DFT results

According to MACE-MPA-0 (machine-learned potential), MoRu2Al [Fm-3m] has a bulk modulus of 272 GPa.
At the DFT (PBEsol) level, HfKLaO6Ru [F-43m, cubic] shows a density of states within about 0.2 eV of the Fermi level of 0.274 states/eV per atom and a spin polarisation near the Fermi level of -71.50 %.
At the DFT (PBEsol) level, TiV2NbO8 [Cmm2] (-2% uniaxial strain along [001]) shows a net magnetic moment of 0.25 μB per atom.
At the DFT (PBEsol) level, NbTiSi4 [Amm2] shows a density of 4.894 g/cm³, a mean distance to the nearest neighbour of 2.505 Å, a lattice constant a of 3.579 Å, a lattice constant b of 3.527 Å, a lattice constant c of 13.61 Å and a mean distance from the Nb site to its 10 nearest neighbours of 2.699 Å.
According to PET-OMAD-S (machine-learned potential), TaSiC2 [P3m1] has a bulk modulus of 210 GPa.
According to DFT (PBE), β-gallium nitride has a formation energy of -0.47 eV per atom. Experimentally, GaN (P63mc) has a formation enthalpy of -160 kJ/mol.
At the PET-OMAD-S (machine-learned potential) level, O6Pb2SnZr [Amm2, orthorhombic] (biaxial ε_∥ = -2.25%, (100) plane) shows an energy relative to the unstrained cell of 13.49 meV/atom and a mean in-plane stress, positive in tension of -7.235 GPa.
According to rev-vdW-DF2, C3Sn2 [R3m, rhombohedral] has a density of states within about 0.2 eV of the Fermi level of 0.204 states/eV per atom.
At the GFN1-xTB (tight binding) level, rock salt silver chloride [Fm-3m, cubic] (initial structure: rock salt) shows a volume of 21.7 Å³ per atom. Measurements on AgCl (Fm-3m) find a volume of 21.33 Å³/atom (diffraction).
At the HSEsol level, FH6NaO6S [R3, rhombohedral] shows a computed smallest direct gap of 6.791 eV.
At the DFT (PBE) level, Al5Ta [R-3c, rhombohedral] (uniaxial [0001] strain of +2.25%) (remark: doubtful) shows an energy relative to the unstrained cell of 6.025 meV/atom.
At the DFT-LDA level, Y2Ti2O3S3 [P-4m2] shows a net magnetic moment of 0.00 μB per atom.